{"compound": "Pd2AlSi", "space_group": "P21, monoclinic", "system": "(010) surface plane", "method": "r2SCAN meta-GGA", "surface energy [J/m2]": 1.14}
{"compound": "CaO", "system": "spin-unpolarized", "observed": "CaO (Fm-3m): volume = 13.91 Å³/atom (diffraction)", "method": "r2SCAN meta-GGA", "volume [Å³/atom]": 13.8}
{"compound": "Hg3CrO5", "space_group": "P3", "method": "r2SCAN meta-GGA", "density [g/cm³]": 7.86, "cohesive energy [eV/atom]": 3.10}
{"compound": "RhSn10Ge4AsO32", "space_group": "Fmmm, orthorhombic", "method": "r2SCAN meta-GGA", "bulk modulus [GPa]": 217}